Simulation summary

crystal  space group  system  method  remark  result  measured
zinc-blende YN  -  -  DFT (r2SCAN)  no self-trapped carrier was found  E_ST (hole) 0.00 eV  -
Th2FeAl4Ge2  I4/mmm, no. 139  -  DFT (r2SCAN)  -  calculated E_g 0.00 eV  -
CrNi6Cu (113) surface  P4/mmm, no. 123  -  DFT (r2SCAN)  -  surface energy σ 2.35 J/m^2  -
parkerite-type Ni3Bi2S2  -  neutral vacant sulfur site (VS)  DFT (r2SCAN)  -  total magnetic moment difference (cell with one vacancy minus perfect cell) 0.00 μB  -
AlSn7O16  Immm, no. 71  -  r2SCANh  the magnetic order is undecided  magnetic moment 0.04 μB per atom  -
ZrTa3C4  I4/mmm, no. 139  -  DFT-LDA  -  theoretical density 12.74 g/cc; energy relative to competing phases 13 meV atom⁻¹; electronic DOS g(E_F) 0.30 per eV per atom  -
KLiSe  P4/nmm, no. 129  -  r2SCAN+rVV10  -  V/N 23.9 Å^3/atom  volume 24.62 Å³/atom (diffraction)
Zr5Sn3C  P63/mcm, no. 193  -  DFT (r2SCAN)  -  formation energy -0.77 eV/atom  -
Ba2TbSbO6  Fm-3m, no. 225  -  DFT (r2SCAN)  -  V/N 15.1 Å^3/atom  volume 15.09 Å³/atom (diffraction)
Cu2SiTe3 (010) surface  Cc, no. 9  -  r2SCAN+rVV10  -  surface energy σ 0.53 J/m^2  -
Sr7ZnAl12O24Se2  R3m, no. 160  -  hybrid DFT (HSE06)  -  calculated energy gap including spin-orbit interaction 3.81 eV; theoretical density 3.28 g/cc; energy relative to competing phases 25 meV atom⁻¹  -
Mn5Ga3  P4/mmm  -  DFT (r2SCAN)  -  average formation energy E_f for a vacancy set 1.16 eV  -
Y3C  C2/m, no. 12  -  rev-vdW-DF2  -  theoretical density 4.64 g/cc; energy relative to competing phases 46 meV atom⁻¹; electronic DOS g(E_F) 1.45 per eV per atom  -
CaAl2  Imma, no. 74  -  DFT (r2SCAN)  -  V/N 22.6 Å^3/atom  CaAl2 (Fd-3m): volume 21.49 Å³/atom (diffraction)
ScTi3N4  Cmmm, no. 65  dilute Y solute  DFT (r2SCAN)  -  enthalpy of solution of Y -1.85 eV; solution energy of Y at the solubility limit 1.04 eV; ΔV per Y atom 9.6 Å³  -
Sr4Cu2O7  P21/c  neutral O vacancy, O-rich  DFT (r2SCAN)  -  defect formation energy 1.31 eV  -
TmCo2Ge2 (103) surface  I4/mmm, no. 139  -  DFT (r2SCAN)  -  work function φ 4.35 eV  -
titanite-type CaSi2O5  C2/c, no. 15  -  r2SCAN+rVV10  -  formation energy -3.19 eV/atom  CaSi2O5 (P-1): formation enthalpy -2483 kJ/mol, or -3.217 eV per atom (by high-temperature oxide melt calorimetry)
GeS2  P21/c, no. 14  -  hybrid DFT (HSE06)  -  calculated E_g 3.16 eV  GeS2 (phase not stated): band gap 3.4 eV
AgMnVO4  Pnma  neutral O vacancy  r2SCAN+rVV10  -  total magnetic moment difference (cell with one vacancy minus perfect cell) 0.00 μB  -
ZnSn(BO3)2  R-3, no. 148  -  the study of doping limits (r2SCAN, against HSE06's band edges)  -  n-type doping limit below the conduction band minimum 0.66 eV; p-type doping limit above the VBM 1.91 eV  -
Th2Zn2In  Cmmm  -  DFT (r2SCAN)  -  magnetic moment 0.00 μB per atom  -
KSnBr3  Pnma  -  r2SCAN+rVV10  -  V/N 31.9 Å^3/atom  -
CsEuAsSe3  P21/c  (11-1) surface  r2SCAN+rVV10  -  surface energy σ 0.36 J/m^2  -
LaNd3Ga4O12  Pm, no. 6  -  DFT (r2SCAN)  4f moments left out  magnetic moment 0.00 μB per atom  -
MnFe3Al4  I4/mmm, no. 139  -  r2SCAN, from the Fermi surface  -  average plasma frequency 3.34 eV  -
half-Heusler TiFeSb  -  no spin  DFT (r2SCAN)  -  theoretical density 7.32 g/cc; crystal binding energy relative to isolated atoms 4.18 eV/atom; electronic DOS g(E_F) 2.21 per eV per atom  -
Mo5Ge3  I4/mcm, no. 140  -  DFT (PBEsol)  -  bulk modulus K 236 GPa  -
rosiaite-type SrSb2O6  -  -  a search for surface states (r2SCAN)  may differ on a face or cut of like energy  calculated extension of empty surface states into the gap from the conduction band edge 0.00 eV; calculated energy by which filled surface states extend into the bandgap 0.30 eV; calculated energy range of the band gap covered by surface states 0.30 eV  -
Mo11RhSi24  P1, no. 1  -  r2SCANh  -  maximum atomic magnetic moment μ_max 0.16 μB; saturation magnetisation μ_0M_s 0.02 T  -
Zr2Ga3 (101) surface  Fdd2, no. 43  -  r2SCAN+rVV10  -  surface energy σ 1.95 J/m^2  -
MgGa2GeN4  I-42m, no. 121  gold interstitial (Au_{i})  the study of a defect (r2SCAN, against HSE06's band edges)  -  defect formation energy at mid-gap under the most favorable growth conditions 5.60 eV; interstitial formation energy at mid-gap (elemental reference) 5.26 eV  -